crystal; space group; system; method; remark; result; measured
Mg₂PbSnSe₂Te₂; P3m1, no. 156; m/n superlattice, m = 1, n = 1; DFT-r2SCAN; -; average volume per atom 32.1 Å³ per atom; -
BaTiS3; Pm-3m; -; DFT-HSE06; doubtful; theoretical band gap 0.34 eV; BaTiS3 (hexagonal room-temperature phase, P63cm): band gap 0.3 eV (300 K, scanning tunnelling spectroscopy)
Sc3InSe3S3; R3; 1 + 1 superlattice; DFT-r2SCAN; -; enthalpy of formation -1.69 eV atom⁻¹; -
Sr2La2CoRh; Amm2; 1 + 1 superlattice; r2SCAN+rVV10; -; average volume per atom 31.5 Å³ per atom; -